DFT results

Compound  Space group  Case  Theory  Remark  Result  experiment
Cu3 Ni2 Pd2 Re1  P4mm, no. 99  -  PBEsol+DMFT  -  maximum long-time d-shell magnetic moment in the paramagnetic phase 0.130 μ_B; highest instantaneous on-site magnetic moment of the d electrons 1.036 μ_B; quasiparticle mass renormalization 1.191  -
Cs2 Ir1 O6 Rb1  Fm-3m, no. 225  -  DFT (r2SCAN)  -  K_0 39 GPa  -
B1 In2 La1 Mn2  P4/mmm, no. 123  -  DFT (LDA)  -  density of states N(E) averaged over approximately E_F ± 0.2 eV 0.820 states/eV per atom; spin polarization ratio near the Fermi energy 31.14 %; largest local magnetic moment (spin contribution) 2.399 μ_B  -
UCo2Ge2  I4/mmm  +0.8% biaxial strain in the (001) plane  DFT (r2SCAN)  -  net magnetization 0.8 Bohr magnetons per atom  -
Ga7 In1 Se5 Te3  P3m1, no. 156  (0001)-plane biaxial strain: +3%  GW (G0W0 from r²SCAN)  -  computed direct band gap 0.779 eV  -
VSn  P213  on the lattice of VGe  PET-OMat-S (machine-learned potential)  -  longitudinal wave speed c_L in a polycrystal 6.326 km/s; aggregate shear-wave velocity V_S 2.696 km/s; Debye temperature from elastic constants 371.5 K  -
Cd1 Ga1 In1 O4  R3m, no. 160  at the lattice parameters of InGaZnO4  DFT (r2SCAN)  -  ⟨d_NN⟩ 1.965 angstrom; average distance from the Cd site to its 4 nearest neighbors 2.086 angstrom  -
Cr1 Pb1 Rh2  I4/mmm, no. 139  +2% biaxial strain parallel to (001), zero out-of-plane strain  PET-OMat-S (machine-learned potential)  -  energy difference ΔE with respect to the unstrained lattice 11.20 meV/atom; mean in-plane normal stress in the tension-positive convention 5.266 GPa  -
Hf4 S1 Te1  Amm2, no. 38  -  PET-OMAD-S (machine-learned potential)  -  shear modulus (VRH average) 67.64 GPa; aggregate Young's modulus Y (VRH) 169.8 GPa; max. Γ phonon freq. (computed cell) 291.9 cm^-1; energy per atom referenced to the P-6m2-ordered phase with 0% unlike pairs 39.05 meV/atom; ν_H 0.255; longitudinal wave speed c_L in a polycrystal 4.222 km/s  -
Ag2 Fe1 Ge1 Se4  Pmn21, no. 31  -  HISS  not the ground state  conduction-band effective mass 0.15 m_e  -
Hf2 Mo1 N5 Ti1 W1  Imm2, no. 44  -  DFT-PBEsol  -  atomic volume 10 Å³ per atom  -
Pb1 Te6 Zn5  P3m1, no. 156  -  SevenNet-0 (machine-learned potential)  -  frequency of the lowest Γ-point optical mode (negative values denote imaginary frequencies) 13.62 cm^-1  -
AmP  R-3m  -  DFT (r2SCAN)  not the ground state  atomic volume 24 Å³ per atom  AmP (Fm-3m): volume 23.29 Å³/atom (diffraction)
NbWAu8  P4/m  on the lattice of NbWPd8  DFT (r2SCAN)  -  power reflection coefficient at 589 nm 47.03 %; 589 nm refractive index 3.501; extinction coefficient κ (λ = 589 nm) 2.486; 193 nm refractive index 1.400; extinction coefficient κ (λ = 193 nm) 2.091  -
K2GeF6  Fm-3m  -  MS-B86bl  -  computed energy band gap 6.7 eV  -
Cl6 Li2 Rb1 Sb1  R-3, no. 148  -  DD-RSH-CAM  -  computed direct band gap 5.540 eV  -